Calculated properties

LDA run on orthorhombic GaAuBa (Pnma, orthorhombic) finished: calculated energy band gap = 0.00 eV
r²SCAN run on Yb2PdPtSb2 (P-4m2), 1 + 1 superlattice finished: V/N = 23.7 A^3/atom
PBEsol run on tetragonal Pt2Mo (I4/mmm, tetragonal) finished: density of states within about 0.4 eV of the Fermi energy = 0.704 states/eV per atom, G_VRH = 129.5 GPa, polycrystalline Young's modulus (Hill) = 337.5 GPa, C11 = 520.0 GPa, C12 = 121.5 GPa, C13 = 211.2 GPa
LAK run on tetragonal Pt8CeLa (P4/mmm, tetragonal), superlattice period 1 + 1 finished: formation energy = -0.68 eV atom⁻¹
SevenNet-l3i5 (machine-learned potential) run on tetragonal Ga2ZnIr4Fe (P4/mmm, tetragonal) (remark: doubtful: it relaxed to a cell whose proportions differ from the given one's by over 8%) finished: C11 = 282.1 GPa, C12 = 137.8 GPa, C13 = 169.3 GPa, C33 = 312.4 GPa, C44 = 56.51 GPa
AM05 run on Sr2Ni2Cu2SiGe (P3m1), 1 + 1 superlattice (remark: doubtful: it includes the strain energy of another functional's geometry) finished: formation energy = -0.35 eV atom⁻¹
TM run on monoclinic ordered Mo0.5W0.5Fe3 (C2/m, monoclinic), superlattice period 2 + 2 finished: density of states within about 0.4 eV of the Fermi energy = 0.823 states/eV per atom, spin polarization near the Fermi level = 20.55 %, highest spin moment of any atom = 2.564 Bohr magnetons
rMS-RPBEl run on tetragonal VNbC2 (P4/mmm, tetragonal), superlattice period 1 + 1 finished: density of states within about 0.4 eV of the Fermi energy = 0.504 states/eV per atom
SevenNet-0 (machine-learned potential) run on hexagonal GaTi2O (P6_3/mmc, hexagonal) finished: G_VRH = 45.20 GPa, polycrystalline Young's modulus (Hill) = 121.6 GPa, C11 = 180.7 GPa, C12 = 99.27 GPa, C13 = 106.0 GPa, C33 = 196.0 GPa
r²SCAN run on monoclinic ordered Ta2.5Nb2.5Ru (P2/m, monoclinic), superlattice period 1 + 1 finished: average distance between Ta and its 8 nearest neighbours = 2.821 angstrom, average distance between Nb and its 8 nearest neighbours = 2.821 angstrom
LDA+SOC run on RhAl4 (I4/m) finished: calculated energy band gap = 0.00 eV
MACE-MPA-0 (machine-learned potential) run on monoclinic Zn4Mg2S4TeSe (Cm, monoclinic) finished: G_VRH = 19.23 GPa, polycrystalline Young's modulus (Hill) = 51.45 GPa, highest zone-center phonon frequency of the computed cell = 328.2 cm^-1, VRH Poisson's ratio = 0.338, longitudinal acoustic velocity (polycrystalline average) = 4.528 km s⁻¹, v_t (polycrystal) = 2.241 km s⁻¹
HSE06+D3 run on BSe, sheet, two layers, parallel, Se over Se finished: E_vac − E_VBM = 6.13 eV
r²SCAN run on BaSrMg2O8 (C2), 1 + 1 superlattice finished: V/N = 12.9 A^3/atom
rSCAN run on CrFeSi2 (Fm-3m) finished: density of states within about 0.4 eV of the Fermi energy = 0.789 states/eV per atom, spin polarization near the Fermi level = -79.34 %, highest spin moment of any atom = 1.319 Bohr magnetons
r²SCAN run on orthorhombic GaAlAg2Pd4 (Pmmm, orthorhombic), superlattice period 2 + 2 finished: density of states within about 0.4 eV of the Fermi energy = 0.282 states/eV per atom
PET-MAD-S 1.6 (machine-learned potential) run on monoclinic ScZrLaSi (C2/m, monoclinic), superlattice period 2 + 2 finished: formation energy = -0.48 eV atom⁻¹
HSE06 run on tetragonal Zn2Ru2Y4BC (P4/mmm, tetragonal), superlattice period 1 + 1 finished: density of states within about 0.4 eV of the Fermi energy = 0.382 states/eV per atom
PET-OMAD-S (machine-learned potential) run on L12 Pt3Ti (Pm-3m, cubic) finished: V/N = 14.8 A^3/atom; vs experimental value: volume 14.80 Å³/atom (diffraction)
PBEsol run on PdCuTe2Se2 (P2/m), 1 + 1 superlattice finished: formation energy = -0.18 eV atom⁻¹
HSE06 run on monoclinic RuMnAs4 (P2/m, monoclinic) finished: calculated energy band gap = 0.00 eV
PBEsol run on Ca2Pd4SnGeSi2 (P4mm), 1 + 1 superlattice finished: V/N = 18.6 A^3/atom
PBEsol run on rhombohedral Cu3Co3Pt2 (R-3m, rhombohedral), superlattice period 1 + 1 finished: V/N = 12.1 A^3/atom
LDA run on orthorhombic silver tetrafluoroaurate (Pmmm, orthorhombic), superlattice period 1 + 1 finished: V/N = 13.7 A^3/atom; vs experimental value: AgAuF4 (I4/mcm): volume 15.12 Å³/atom (diffraction)
PBEsol run on monoclinic Ni2IrCoV2Si6 (Pc, monoclinic), superlattice period 2 + 2 finished: formation energy = -0.50 eV atom⁻¹
rev-vdW-DF2 run on trigonal tin ditelluride (P-3m1, trigonal) finished: ρ = 6.609 g/cm3, average nearest-neighbor distance = 3.070 angstrom, lattice constant a = 4.360 angstrom, lattice parameter c = 5.705 angstrom, average distance between Te and its 3 nearest neighbours = 3.070 angstrom
HSE06 run on tetragonal Ni4PdCoFe2 (P4/mmm, tetragonal), superlattice period 1 + 1 finished: calculated energy band gap = 0.00 eV
r²SCAN run on orthorhombic GaKOTe (Pmm2, orthorhombic) finished: lattice constant a = 3.213 angstrom, b = 4.961 angstrom, lattice parameter c = 6.446 angstrom, ρ = 4.079 g/cm3, average nearest-neighbor distance = 2.321 angstrom, average distance between Te and its 2 nearest neighbours = 2.750 angstrom
r2SCAN+D3(BJ) run on trigonal ZnMg2As2 (P3m1, trigonal) finished: V/N = 19.5 A^3/atom
LDA run on δ1-molybdenum mononitride finished: density of states within about 0.4 eV of the Fermi energy = 0.526 states/eV per atom
AM05 run on CaC2-type barium peroxide finished: hole conductivity effective mass (directional harmonic mean) = 2.939 mₑ
r²SCAN run on orthorhombic Pt3Al3Nb2 (Pmmm, orthorhombic), superlattice period 1 + 1 finished: formation energy = -0.64 eV atom⁻¹